Calculated properties

formula, symmetry, system, method, remark, result, experiment
h-BN, P63/mmc, at 1 GPa, GW (G₀W₀@PBE), -, calculated electronic band gap 4.92 eV, "BN (hexagonal, P63/mmc) at ambient pressure: band gap = 6.4 eV (approximate)"
ordered SnS1.5Se0.5, No. 44, +1.2% uniaxial strain along [100], PET-OMAD-S (machine-learned potential), -, strain energy per atom 0.681 meV atom⁻¹; tension-positive uniaxial stress 0.787 GPa, -
hcp Au, P63/mmc, -1.6% biaxial strain in the (11-20) plane, PBE+D3, -, wavenumber of the lowest-lying optical phonon at the Brillouin zone centre (negative if imaginary) 26.84 cm⁻¹, -
As3 Lu1 W1, No. 167, -, PET-MAD-S 1.6 (machine-learned potential), -, wavenumber of the lowest-lying optical phonon at the Brillouin zone centre (negative if imaginary) -60.96 cm⁻¹, -
ordered Hf0.5Ti0.5N, No. 123, -, DFT-PBE, -, atomic volume 10.8 Å³/atom, -
filled skutterudite LaFe4P12, -, -, MACE-MPA-0 (machine-learned potential), -, atomic volume 14.1 Å³/atom, volume = 14.13 Å³/atom (diffraction)
Ni1 Pd1 Pt2 Si4, No. 6, +4.5% shear strain between [001] and [100], r2SCAN+rVV10, -, mean density of states in a window of roughly ±0.2 eV centred on EF 0.261 states/eV per atom, -
Fe2 In2 Tb5 Zn2, No. 55, -, DFT-PBE, -, formation energy -0.24 eV atom⁻¹, -
strontium hafnium oxide, No. 127, -, DFT-PBEsol, -, ΔE (vs. I4/mcm phase) 7.60 meV atom⁻¹, -
C14 ZrMn2, -, spins alternating (11-20) planes, DFT (LDA), doubtful: it includes the strain energy of another functional's geometry, energy relative to the FM-initialized state -3.93 meV per Mn atom, -
Al1 Co2 Ta1, No. 123, -, DFT-PBEsol, -, bulk modulus B0 198 GPa, -
caesium lead triiodide, No. 221, at 2 GPa, GW (G₀W₀@PBE), -, "calculated direct gap Eg,dir 1.691 eV", -
Al1 As1 Ga2 N2, No. 156, -, MACE-MPA-0 (machine-learned potential), -, formation energy -0.49 eV atom⁻¹, -
L12 Pt3Sn, Pm-3m, at 4 GPa, DFT-PBE, -, atomic volume 16.4 Å³/atom, Pt3Sn (Pm-3m) at ambient pressure: volume = 16.00 Å³/atom (diffraction)
B-α caesium tin iodide, -, +2% uniaxial strain along [001], DFT-r2SCAN, -, tension-positive uniaxial stress 0.726 GPa, -
ordered Al0.25Ga0.75N, No. 8, Cm order with 46% unlike pairs, PBE+D3, doubtful: it includes the strain energy of another functional's geometry, "E − E(Cm order, 42% unlike pairs) -1.582 meV atom⁻¹", -